Computed values

SevenNet-0 (machine-learned potential) predicts that tetragonal Au (gold) in I4/mmm, #139 (remark: doubtful) has an atomic volume of 18.1 A^3/atom. When Au (Fm-3m) is measured, the volume is 16.96 Å³/atom (diffraction).

PET-OMAD-S (machine-learned potential) predicts that hexagonal GaGeLi in P63mc, #186 has an atomic volume of 16.9 A^3/atom. Experiment gives GaGeLi (P63mc) a volume of 17.07 Å³/atom (diffraction).

PET-OMAD-S (machine-learned potential) predicts that epsilon-TiH2 in I4/mmm has an atomic volume of 7.0 A^3/atom. Measurements on it find a volume of 7.25 Å³/atom (diffraction).

MACE-MPA-0 (machine-learned potential) gives cubic AlCu2Mo in F-43m, #216 an atomic volume of 13.4 A^3/atom.